crystal & symmetry & system & method & remark & result & experimental value \\
\hline
Fr$_2$AsOF$_5$ & I4mm & - & r²SCAN & - & E$_{form}$ -2.52 eV per atom & - \\
Cd$_2$Ag$_3$ & Immm & -4.5% [001] uniaxial strain & LDA (VWN) & - & DOS near E$_F$ (about ±0.2 eV) 0.283 states/eV per atom & - \\
ordered Sc$_{0.5}$In$_{0.5}$N & R3m & -0.75% [0001] uniaxial strain & evGW@r²SCAN & - & calculated direct band gap 2.414 eV & - \\
TiAuZn2 & F-43m & - & GGA-PBEsol & - & K$_0$ 138 GPa & - \\
corundum-type V$_2$O$_3$ & - & (10$\bar{1}$0) plane strained biaxially by -3.6%, remaining dimensions unchanged & GGA-PBEsol & - & total magnetic moment per atom 0.40 μB per atom & - \\
HfAuIn & P4/nmm & - & optB86b-vdW & doubtful: it includes the strain energy of another functional's geometry & energy relative to the F$\bar{4}$3m phase 49.81 meV per atom & - \\
AgIr$_7$ & P4/mmm & ε$_{biax}$ = -1.5% in the (110) plane & HSE & - & lowest zone-center optical phonon frequency (negative if imaginary) 53.72 cm⁻¹ & - \\
Hf2NbRh6Zn3 & Immm & -2.25% uniaxial strain along [010] & HSE & - & cell volume per atom 14.8 Å³ per atom & - \\
Al3P2Sb & P3m1 & -2.4% uniaxial strain along [11-20], other dimensions held & GGA-PBEsol & - & strain energy 5.544 meV per atom; uniaxial stress σ (positive in tension) -2.849 GPa & - \\
ZrRuPtZn & Pmmm & - & r²SCAN & - & cell volume per atom 15.6 Å³ per atom & - \\
La$_2$PdCu & Fm$\bar{3}$m & - & HSE & - & K$_0$ 61 GPa & - \\
ilmenite NiTiO3 & R-3 & - & B3LYP & not the ground state & total magnetic moment per atom 0.40 μB per atom & saturation moment per atom 0.446 μB (in a saturating field, 1.5 K, pulsed-field magnetisation) \\
GaBP$_2$ & P$\bar{4}$m2 & +1.6% [100] uniaxial strain & HSE & - & calculated bandgap 1.23 eV & - \\
InAl3N3P & Pm & -1.5% biaxial strain in the (001) plane & rMGGAC & - & calculated direct band gap 0.500 eV & - \\
CuGe$_2$Bi$_3$ & Imm2 & - & r²SCAN & - & DOS near E$_F$ (about ±0.2 eV) 0.185 states/eV per atom & - \\
V6AlSb & Pm-3 & - & MACE-MPA-0 (machine-learned potential) & - & cell volume per atom 14.6 Å³ per atom & - \\
Ga3Al2AsSb4 & R3m & -0.8% uniaxial strain along [0001] & PET-MAD-S 1.6 (machine-learned potential) & - & strain energy 0.574 meV per atom; uniaxial stress σ (positive in tension) -0.799 GPa & - \\
TiNi$_4$Ga & Cmmm & at the lattice parameters of ScNi$_4$Ga & r²SCAN & - & average nearest-neighbor distance 2.435 Å; average distance from the Ti site to its 18 nearest neighbors 2.983 Å & - \\
In$_2$Ga$_2$AsSb$_3$ & Pm & - & PET-OMat-S (machine-learned potential) & - & K$_0$ 42 GPa & - \\
HgCN2 & P21/c & -1.2% uniaxial strain along [001] & r²SCAN+rVV10 & - & strain energy 0.162 meV per atom; uniaxial stress σ (positive in tension) -0.286 GPa & - \\
AuInTe$_2$ & P1 & ε$_{biax}$ = +1.6% in the (001) plane & DSH & - & calculated direct band gap 1.596 eV & - \\
LaCu$_2$Zn$_2$ & I4/mmm & - & GGA-PBEsol & - & E$_{form}$ -0.21 eV per atom & - \\
CF$_4$ phase II & - & P = 1 GPa & PET-OMAD-S+D3(BJ) (machine-learned potential) & without LO-TO splitting & highest Γ-point phonon frequency 1257 cm⁻¹ & - \\
CuPdAs & F-43m & - & SOGGA & - & lowest zone-center optical phonon frequency (negative if imaginary) 139.8 cm⁻¹ & - \\